First-principles data

formula  space group  case  theory  calculated smallest direct gap [eV]  experimental value
bismoclite (BiOCl)  -  -  GW (G₀W₀@PBE)  3.756  smallest direct gap 3.5 eV (298 K, optical absorption)
PbSnO3  Pm-3m  on the lattice of BaSnO3  LAK  2.677  unstrained PbSnO3 (Fd-3m): band gap 2.8 eV (powder, UV-vis diffuse reflectance)